| compound | space group | case | measured | theory | remark | result |
|---|---|---|---|---|---|---|
| magnesium solute at the Σ11[1$\bar{1}$0](113) symmetrical tilt grain boundary in face-centered cubic rhodium | - | one solute atom per 0.84 nm² | - | DFT-PBEsol | only its sign in r2SCAN was checked against measurements | Rice-Wang change in the work of separation per solute atom (negative if embrittling) (solute left where the cleavage finds it) -0.84 eV |
| hydroxylated α-cristobalite SiO$_2$(101) (4.9 OH/nm², single silanols) | - | etch step (*O)2SnF2 + HCl(g) → (*O)SnClF2 + *OH (HCl breaking the Sn-O back bond; once the site has reacted with 1 HF; Sn in place of the reacting Si atom; the site also has a dative bond to *OH), 1.63 nm² cell | - | rev-vdW-DF2//r²SCAN+rVV10 | not checked against measurements; a lower adsorbed state, with the proton already passed, may exist | adsorption energy before reaction (negative if bound) -0.55 eV |
| HfO$_2$ with an amorphous structure | - | reaction Hf-O + NH3 → Hf-NH2 + H-O of one molecule with one Hf-O bond, at one 3.55 Å bond picked for a low transition state, with the attacked Hf bonded to 6 O, and the leaving O to 3 Hf at angles of 85°, 95° and 126° to the bond | - | transition-state theory on r²SCAN+rVV10 | not checked against measurements; a learned potential made the glass; other bonds change too; may be several orders of magnitude too high; the search is unsure in glasses with a metal; the attacked bond doesn't fully break; counted from a lower form of the glass; no tunnelling or back reaction | log10 of the rate per bond in s⁻¹ (in equilibrium with the gas at 1 bar, 25 °C) -5.2 |
| CHCHC adsorbed on N-terminated ε-TaN(10-11) | - | - | - | r²SCAN+rVV10//rev-vdW-DF2 | the same calculation in rev-vdW-DF2 missed its lab check | formation energy (against CH4(g) and H2(g)) 2.98 eV |
| Cu2O(100) with 5.6 bridging OH per nm² (a model of copper's native oxide) | - | MoCl5 adsorbed on a full inhibitor layer of (dimethylamino)trimethylsilane (bound by SiMe3(NMe2) + H* → SiC3H9* + C2H7N; 2.8 per nm²), 1.43 nm² cell, gas at 10 Pa | - | transition-state theory on r²SCAN+rVV10 | not checked against measurements; its electronic state is in doubt; the adsorbed precursor is ionized, so this holds only at about one per cell; with estimated vibrations | log10 of the equilibrium fractional coverage by the intact molecule, ignoring reactions (400 °C) -5.8 |
| B-substituted GaN in the zinc blende structure, with a B cation site fraction of 20.8% | - | stress-free, one quasi-random Ga38B10N48 cell | - | HSE06 on r²SCAN+rVV10 geometries | not checked against measurements | highest filled level relative to the wurtzite phase's (aligned at the anions) -0.22 eV; lowest empty level relative to the wurtzite phase's (aligned at the anions) -0.12 eV |
| gas-phase reaction LaCp3(PMe3) → LaCp3 + PMe3 | - | - | - | PBE0-D3(BJ) | - | La-P distance to the leaving ligand in the reactant 3.067 Å; total Wiberg-Mayer bond order to the leaving ligand 0.45; relaxed force constant of the bond that breaks 56 N/m; Bader charge on the leaving ligand in the reactant 0.09 e; electronic dissociation energy to unrelaxed fragments 103 kJ/mol |
| silicon (100) surface in the 2×1 reconstruction with one chlorine atom bonded to each dimer atom | - | C atom (in C2HF3O2; bonded to 3 F and C) of reacted CF3COOH (inserted into a surface Si-Si bond), coverage 0.85 per nm² | - | r²SCAN ΔSCF on r²SCAN+rVV10 geometries | other products may be lower; less sure, as electrons probably drifted into a level that the hole pulls down | core-level C 1s binding energy (from the vacuum level of the adsorbate-free surface, calibrated to one measured line) 297.40 eV |
| the gas-phase protolysis WH2Cp2 + HI → WHCp2I + H2 | - | - | - | PW6B95-D3(BJ)//ωB97X-D3(BJ) | the same calculation in ωB97M-V missed its lab check on activation energies | activation enthalpy at 298 K (from separated reactants, singlet path) 71.6 kJ/mol |
| a-Si$_3$N$_4$ with 4.3 NH$_2$ sites and 4.3 NH sites per nm² of surface | - | O atom (in C9H10O2Ru; bonded to C, and to Si of the surface) of reacted RuCpEt(CO)2 (inserted into a surface Si-N bond), coverage 0.86 per nm² | - | HSE06 ΔSCF on r²SCAN+rVV10 geometries | its lab check passed, but had no case like this; one small patch, and a learned potential made the glass; the surface is metastable, as it has a lower form; other products may be lower | core-level O 1s binding energy (from the vacuum level of the adsorbate-free surface, calibrated to one measured line) 535.98 eV |
| amorphous In-Ga-Zn-O (In:Ga:Zn = 2:1:1) | - | O atom (bonded to 3 In and 1 Zn; 3.51 Å from the defect) at interstitial H (charge +1; as a hydroxyl; nearest metals In at 2.6 Å, In at 2.7 Å, In at 2.7 Å, Zn at 2.8 Å and Ga at 3.2 Å) | - | HSE06 on r²SCAN geometries | such values missed their lab check; a learned potential made the glass | quadrupole coupling C_Q of ¹⁷O 2.85 MHz |
| Al(CH$_3$)$_2$ClI* dissociation to Al(CH$_3$)$_2$Cl* + I* on the (110) face of the γ phase of TiAl, Al-terminated | - | - | - | harmonic transition-state theory on rev-vdW-DF2 | this method missed its lab check on barriers | log10 of the forward rate constant in s⁻¹ (200 °C) 6.9; log10 of the forward rate constant in s⁻¹ (300 °C) 7.9; log10 of the forward rate constant in s⁻¹ (400 °C) 8.6; log10 of the backward rate constant in s⁻¹ (300 °C, per site at unit coverages) 6.6 |
| [Cu(C$_7$H$_3$NO$_4$)(H$_2$O)$_2$] (solvent: water) | - | square pyramidal, doublet, ligand bound by 2 carboxyl O and 1 ring N; ligand, in any protonation state: dipicolinate | - | ωB97M-V/SMD//B3LYP-D4 with no outer waters | - | Wiberg bond order from Cu to the ligand's ring N 0.27; Wiberg bond order from Cu to the ligand's carboxyl O 0.20; lowest Wiberg bond order from Cu to water 0.07; highest Wiberg bond order from Cu to water 0.16 |
| amorphous In-Ga oxide (In:Ga = 1:1) | - | O atom (bonded to 2 In and 1 Ga; to 3 In and 1 Ga without the defect; 3.11 Å from the defect) at an O vacancy (charge +2; the missing O was bonded to 1 In and 3 Ga; nearest metals In at 2.0 Å, Ga at 2.3 Å, Ga at 2.5 Å, Ga at 2.6 Å and Ga at 2.9 Å) | - | HSE06 on r²SCAN geometries | such values missed their lab check; a learned potential made the glass | quadrupole coupling C_Q of ¹⁷O 4.68 MHz |
| clean (110) facet of W | - | bis(diethylamino)silane adsorbed on a full inhibitor layer of (dimethylamino)trimethylsilane (bound by SiMe3(NMe2) → SiC5H14N* + ½ H2; 2.0 per nm²), 1.48 nm² cell | - | rev-vdW-DF2//r²SCAN+rVV10 | not checked against measurements; it binds more strongly between the inhibitors | molecular adsorption energy (negative if bound) -0.57 eV |
| gaseous AlI3⁺ | - | doublet, cation of: aluminium triiodide | - | ωB97X-D3(BJ) | - | harmonic wavenumber (mode 1 of 6 in ascending order) 57 cm-1; harmonic wavenumber (mode 2 of 6 in ascending order) 96 cm-1; harmonic wavenumber (mode 3 of 6 in ascending order) 114 cm-1; harmonic wavenumber (mode 4 of 6 in ascending order) 178 cm-1; harmonic wavenumber (mode 5 of 6 in ascending order) 305 cm-1; harmonic wavenumber (mode 6 of 6 in ascending order) 555 cm-1 |
| uncovered (110) face of molybdenum | - | C atom (bonded to 2 H and C, and to 3 Mo of the surface) of intact adsorbed C2H4, coverage 0.89 per nm² | - | RPBE ΔSCF on r²SCAN+rVV10 geometries | at best metastable, as a reacted form is lower | core-level C 1s binding energy (from the Fermi level, calibrated to one measured line) 284.38 eV |
| tantalum (Ta) | P4$_2$/mnm | $\mathrm{Co_{Ta}}$ center, the lowest of the inequivalent sites | - | DFT (r2SCAN) | - | Bader charge of Co -1.08 e; magnetic moment of Co 1.05 μB; relaxation volume -9.1 Å³; shortest Co-Ta distance 2.59 Å |
| splitting of the silicon–hydrogen bond of SiH(SiH$_3$)$_2$–H (a cluster mimicking silicon) by H$_3$PO$_4$ dissolved in water | - | 3 further explicit waters, etchant at 1 mol/L, direct path with no adduct | - | ωB97M-V/C-PCM//B3LYP-D4 | this method missed its lab check | Gibbs energy barrier at 25 °C (largest rise from the reactants or any minimum reached first) 123.8 kJ/mol; log10 of the Eyring rate per bond in s⁻¹ (25 °C, 1 mol/L of etchant) -8.9 |
| zinc-blende indium arsenide | F$\bar{4}$3m | $\mathrm{Fe_{In}}$ center, with the pure elements as reservoirs | - | rev-vdW-DF2 with HSE06 band edges | not checked against measurements | formation energy with Fermi level in mid gap 1.41 eV; most stable charge with Fermi level in mid gap 0.00 e |
| clean (0001) facet of Ru | - | reaction Ru(EtCp)(dmpd) → C14H19Ru* + H* (by C-H scission; Ru(EtCp)(dmpd) = (2,4-dimethylpentadienyl)(ethylcyclopentadienyl)ruthenium) at a full inhibitor layer of butylphosphonic acid (bound by BuPO3H2 → PC4H10O3* + ½ H2; 5.7 per nm²), less one molecule per cell,, 1.57 nm² cell | - | rev-vdW-DF2//r²SCAN+rVV10 | not checked against measurements; a higher saddle may lie on the way; an unconfirmed saddle; the reference layer relaxed to a lower form | transition-state energy (relative to the separated reactants) 2.86 eV; activation barrier (from the adsorbed state) 3.37 eV; shift of the transition-state energy by the inhibitor (inhibited less uninhibited surface, each at its best site) 4.03 eV |
| amorphous InGaZnO4 | - | O atom (bonded to 3 Ga; 2.70 Å from the defect) at an O vacancy holding one H (charge +1; as H on metal; the missing O was bonded to 1 In, 2 Ga and 1 Zn; nearest metals Ga at 1.9 Å, Zn at 2.1 Å, In at 2.3 Å, Ga at 2.5 Å and Ga at 2.9 Å) | - | HSE06 on r²SCAN geometries | such values missed their lab check; a learned potential made the glass | quadrupole coupling C_Q of ¹⁷O 5.67 MHz |
| gas-phase dissociative electron attachment e⁻ + BH2(SMe) → BH2 + SMe⁻ | - | - | - | PBE0-D3(BJ)//ωB97X-D3(BJ) | not checked against measurements | thermochemical threshold energy at 0 K 3.03 eV |
| CO adsorbed at the bare (100) facet of TiN | - | coverage 0.86 per nm², intact | - | RPA@PBEsol//r²SCAN+rVV10 | not checked against measurements; the program warned about an electronic state | adsorption energy (negative if bound) -0.42 eV |
| gaseous ZrF4(OMe2) | - | name: (dimethyl ether)tetrafluorozirconium | - | ωB97X-D3(BJ) | - | largest F-Zr-O angle 180 degrees |
| monoclinic ZrO2 | P21/c | Re on Zr's site, net spin 1 μB at charge +2 and 2 μB at charge +1 | - | hybrid DFT (HSE06) | such values missed their lab check | emission width at 0 K (electron capture at charge +2) 0.56 eV |
| Ca$_2$Ni$_3$Ge$_2$ | Pmma | axes b < c < a | a = 9.097, b = 4.014, c = 7.019 Å (X-ray diffraction, on the paper's own axes) | DFT (r2SCAN) | - | lattice constant a 8.974 Å; lattice constant b 3.976 Å; lattice constant c 6.989 Å |
| rutile-structured TiO$_2$ with 2 aluminum substituted for titanium and 1 missing oxygen atom per 16 formula units | - | lowest arrangement found, (101) film at -2% biaxial strain, space group P1, the ideal rutile cell's axes | - | DFT-PBEsol | the same calculation in r2SCAN+rVV10 missed its lab check; the rutile cell can't hold a distortion that may lower it; for one orientation of the dopants; the cell is polar, so this may be a frozen ferroelectric's response; r2SCAN+rVV10 missed a lab check of how strain shifts anatase's soft mode; undoped rutile TiO2 comes out much too soft | soft-mode frequency along a 42 cm-1; soft-mode frequency along b 54 cm-1; soft-mode frequency along c 42 cm-1; soft-mode share of the ionic permittivity along a 0.20; soft-mode share of the ionic permittivity along b 0.13; soft-mode share of the ionic permittivity along c 0.89 |
| an isolated pair of neutral C and Cl atoms | - | lowest electronic state found, relative to the separate atoms | - | scalar-relativistic LDA | not checked against measurements | interaction energy (1.4 Å apart) -4.333 eV |
| gaseous Ni(MeCp)2⁻ | - | doublet, anion of: bis(methylcyclopentadienyl)nickel | - | ωB97X-D3(BJ) | - | Hirshfeld charge on the Ni atom 0.14 e; least positive Hirshfeld charge on one methylcyclopentadienyl ligand -0.57 e; most positive Hirshfeld charge on one methylcyclopentadienyl ligand -0.56 e; Hirshfeld spin population on the Ni atom 0.88; Hirshfeld spin population on each methylcyclopentadienyl ligand 0.06 |
| Ti_Al at the 180° domain wall parallel to (10$\bar{1}$0) in hexagonal wurtzite AlN | - | the zigzag inversion boundary IDB*, charge +1, one defect per 93 Å² of wall, wall moving held flat | - | r²SCAN+rVV10 | not checked against measurements | barrier for the same area of wall without the defect 3.109 eV |
| CsCl-type ruthenium monosilicide | Pm$\bar{3}$m | - | - | DFT (r2SCAN) | not checked against measurements | electron-phonon coupling constant λ 0.147; transport electron-phonon coupling constant λ_tr 0.145; logarithmic average phonon energy ω_log 19.6 meV |